DFT results

According to r²SCAN, AsB8P6Sb [Amm2] has a computed direct band gap of 1.347 eV. According to r²SCANh, BeMg2Se4Sn [C2/m] has a computed direct band gap of 2.079 eV. At the HSE level, LaZnNb2O7Cl [P4/mmm] shows a computed direct band gap of 3.302 eV. According to r²SCAN, LiAg2MoO3F3 [R3] has a computed direct band gap of 2.461 eV. According to GGA-PBEsol, In5Ga2ScN8 [P3m1] has a computed direct band gap of 0.341 eV. According to HSE, LiS2Yb [R-3m] (remark: 4f levels left out) has a computed direct band gap of 4.206 eV and a harmonic mean of the directional hole effective masses of 0.792 m0. According to HSE, ordered Zn0.2Cd0.8Se0.4Te0.6 [Cm] (fixed ZnHg4Se2Te3 cell) has a computed direct band gap of 1.216 eV. According to HSE, wurtzite CdTe (strained +3.6% in shear between [11-20] and [1-100]) has a computed direct band gap of 1.465 eV, a harmonic mean of the directional hole effective masses of 0.268 m0, an E(ε) − E(0) of 1.960 meV/atom and a σ_shear of 0.495 GPa. Experimentally, CdTe (P63mc) has a band gap of 1.47 eV (film, UV-Vis absorption). Experimentally, unstrained CdTe (zincblende, F-43m) has a hole mass of 0.63 m_e (300 K). According to r²SCAN+rVV10, Nb3TeI7 [P3m1] has a computed direct band gap of 0.620 eV. At the HSE level, Ac2S2Te [P-3m1] shows a computed direct band gap of 3.365 eV. According to rVV10, Na2LaSbTe3S [Pm] has a computed direct band gap of 1.382 eV. At the DD-RSH-CAM level, MgO3Si post-perovskite shows a computed direct band gap of 9.044 eV. As measured, MgO3Si (enstatite, Pbca) has a band gap of 8.8 eV (300 K, normal-incidence specular reflectance). At the HSE level, Pb2GeS3 [Amm2] shows a computed direct band gap of 1.437 eV. According to HSE12s, ordered Hf0.5Zr0.5Se1.75Te0.25 [Cm] (uniaxial strain ∥ [001]: +2%) has a computed direct band gap of 0.361 eV. At the HSE12 level, ordered Hg0.75Mg0.25S [Amm2] shows a computed direct band gap of 1.461 eV. At the EV93 level, K2AgAuO2 [C2/m] shows a computed direct band gap of 1.858 eV. According to revTPSS, ordered YSc0.5Ga0.5N2 [Pmm2] (fixed Y2ScInN4 cell) has a computed direct band gap of 0.624 eV. According to GGA-PBEsol, Ge2N2O [Cmc21] (uniaxial strain ∥ [010]: +2%) has a computed direct band gap of 2.859 eV. At the GW (G0W0 from HSE06) level, Ga2NP [Pmc21] shows a computed direct band gap of 1.465 eV. According to r²SCAN+rVV10, Ag3O4V [I-42m] has a computed direct band gap of 1.034 eV. At the HSE level, Cu3InPbS4 [Ama2] (fixed BaCu3InS4 cell) shows a computed direct band gap of 1.803 eV and a median energy of optical transitions of 5.119 eV. According to HSE, Mg3S2Se [P-4m2] has a computed direct band gap of 3.937 eV. At the HSEsol level, As2CuLuMg [P3m1] shows a computed direct band gap of 1.929 eV. At the PBE0@PBE level, a nanosheet of ordered W0.5Mo0.5O3 shows a computed direct band gap of 4.559 eV. According to GGA-PBEsol, BaHNSr [Cm] ((010) in-plane biaxial strain of -2%) has a computed direct band gap of 1.843 eV. According to PBEsol+D3, Cd3Mg3S4Se2 [C2/m] has a computed direct band gap of 1.106 eV. At the HSE06+D3(BJ) level, C6H14N4O4Se2 [P-1] shows a computed direct band gap of 3.263 eV. According to mTASK, CdPb4Te5 [I4/mmm] ((001) in-plane biaxial strain of +2%) has a computed direct band gap of 1.636 eV. According to DD-RSH-CAM, INiO6Rb [P312] (pressure: 3 GPa) has a computed direct band gap of 4.807 eV and a median energy of optical transitions of 8.716 eV. According to GLLB-SC, hexagonal LiO [P63/mmc] has a computed direct band gap of 4.677 eV. When it is measured, the optical gap is 3.0 eV (powder, 295 K, UV/Vis diffuse reflectance). At the r²SCANh level, C6Br6 [P21/c] shows a computed direct band gap of 3.528 eV. At the HSE06+D3 level, C2H6N10O2 [P-1] ((001) in-plane biaxial strain of +1%) shows a computed direct band gap of 4.743 eV, an E(ε) − E(0) of 0.057 meV/atom and a ⟨σ_∥⟩ (tension positive) of 0.544 GPa.